Simulation summary

crystal, symmetry, case, experiment, theory, result
rhombohedral RuFrF6, "R-3m, rhombohedral", -, -, optB86b-vdW, maximum local spin moment 2.068 Bohr magnetons
SrAlSi2, P-3m1, -, -, r²SCAN, ρ_calc 3.099 g/cm³; ⟨dNN⟩ 2.656 Å; lattice parameter along the a axis 4.117 Å; lattice parameter c 12.47 Å; mean bond length between the Sr site and its 12 nearest neighbours 3.437 Å
Na2AuH5, I4mm, -, -, PBEsol+D3, conduction-band effective mass 0.45 mₑ
tetragonal SiSe2, "I-42d, tetragonal", +1.2% biaxial strain in the (001) plane, unstrained SiSe2 (Ibam): volume = 28.28 Å³/atom (diffraction), WC, V/N 25.6 A^3/atom